DFT results

Within RPBE, Al substituting for B in a sheet of BN (1 in 16) (remark: doubtful) is found to have an ionisation energy of 5.82 eV.
Within DFT (r2SCAN), SiSn (Cm) is found to have an electronic density of states near the Fermi level (within about 0.2 eV) of 0.030 states/eV per atom.
Within PW91, YTaMo2W2 (Imm2) is found to have an electronic density of states near the Fermi level (within about 0.4 eV) of 0.545 states/eV per atom.
The (001) surface of Sc₂TaNbO₈ (Immm, no. 71) (10.3 Å slab) was studied in DFT (PBE), where its E_vac − E_CBM equals 4.87 eV.
ordered GaTe₀.₅Se₀.₅ (P3̄m1, no. 164) was studied in PBE+D3(BJ), where its lowest q = 0 optical phonon frequency ν_opt (minus sign if imaginary) equals 19.43 cm⁻¹.
As substituting for Ge (next to 2 Si and 2 Sn) in SnSi2Ge3 (I-4m2) (under +1% of biaxial strain in the (001) plane, 1 in 15) was studied in DFT (PBE), where its calculated energy gap between occupied and unoccupied states equals 0.000 eV.
Within DFT (r2SCAN), HfZr₅Si₂O₁₆ (I4̄m2, no. 119) is found to have an E_form of -3.60 eV/atom.
A neutral Mo-on-Se antisite in 2H-MoSe2 (P63/mmc) (under +3.6% of biaxial strain in the (0001) plane, 24-atom cell) was studied in rev-vdW-DF2, where its mean outward relaxation of the nearest neighbours around the defect equals -0.077 Å and its maximum change in position of a host atom equals 0.077 Å.
A (100) film of Ga5As2Sb3 (about 8 Å thick ({110} on the underlying cubic axes), with N for the outermost As) was studied in hybrid DFT (HSE06), where its E_vac − E_CBM equals 3.73 eV.
Within DFT (PBE), KAuF4 (I4/mcm) is found to have a lattice parameter a of 6.218 Å and a c-axis lattice parameter of 11.50 Å. In experiments on KAuF4 (I4/mcm), a = 5.99, c = 11.38 Å (powder diffraction).
Within DFT (PBE), NaLi₂N₃O₆ (Imm2, no. 44) is found to have an electron effective mass of 4.29 m_0.
Within DFT (PBE), a neutral Si vacancy (site 1 of 2) in SiO2 (P213) (24-atom cell) is found to have a calculated widest DOS gap near the Fermi level E_F of 4.514 eV and a calculated energy gap between occupied and unoccupied states of 0.000 eV. Experimentally, undoped SiO2 (amorphous, fused silica) has a band gap of 9.0 eV (298 K).